First-principles data

Measurements on unstrained BaAg2Sn2 (I4/mmm) find a volume of 26.26 Å³/atom (diffraction).
Q: What does optB88-vdW give for BaAg2Sn2 (space group #139) (-1.5% biaxial strain in the (100) plane)?
A: The mean atomic volume is 28.0 A^3/atom.

Task: estimate the MS-PBEl result for In5PAs2Sb2 (space group #12) (+4.5% shear strain between [001] and [010]).
Answer: electronic density of states near the Fermi level (within about 0.2 eV) 0.490 states/eV per atom

Task: estimate the rSCAN result for Re2Al (space group #139).
Answer: out-of-plane (c-axis) ρλ product 13.96 10⁻¹⁶ Ω m²

Task: estimate the LDA result for PdAu3 (space group Pmm2) (remark: doubtful).
Answer: electronic density of states near the Fermi level (within about 0.2 eV) 0.393 states/eV per atom and average Fermi velocity 7.567 10⁵ m/s

Q: What does BEEF-vdW give for Ti3Pd2 (space group I4/mmm)?
A: The E_form is -0.38 eV per atom.

Task: estimate the r²SCAN result for ZnIn2ZrN4 (space group I-4) (remark: without LO-TO splitting).
Answer: ω_max(Γ) 685 cm^-1

Task: estimate the HSE06 result for BaMg3O4 (space group #221).
Answer: volumetric mass density 4.226 g/cc, mean distance to the closest neighbouring atom 2.379 Å, unit-cell parameter a 4.759 Å, Mg–neighbour distance averaged over the 6 closest atoms 2.379 Å and Ba–neighbour distance averaged over the 6 closest atoms 2.379 Å

Task: estimate the LDA result for Y3AsTe2 (space group #164) (+1.5% biaxial strain in the (0001) plane).
Answer: electronic density of states near the Fermi level (within about 0.2 eV) 0.445 states/eV per atom, strain energy per atom 3.538 meV per atom and average in-plane stress (tensile positive) 1.413 GPa

Task: estimate the LDA result for Rb2PbSe2O8 (space group #166).
Answer: E_form -1.31 eV per atom

Q: What does r²SCAN give for Au2In2Te3Se (space group #1) (remark: doubtful)?
A: The harmonic average of the effective mass of holes over crystal directions is 0.788 m₀.

Q: What does PET-MAD-S 1.6 (machine-learned potential) give for Ag2CdGeSe2Te2 (space group C2)?
A: The VRH shear modulus G is 12.98 GPa, the E_VRH is 35.46 GPa, the ν (Hill average) is 0.366, the isotropic aggregate V_P is 3.257 km/s, the transverse sound velocity v_t of the polycrystalline aggregate is 1.498 km/s and the Θ_D (elastic) is 163.2 K.

Q: What does r²SCAN give for Cd3HgZn2S6 (space group #156)?
A: The E_form is -0.75 eV per atom.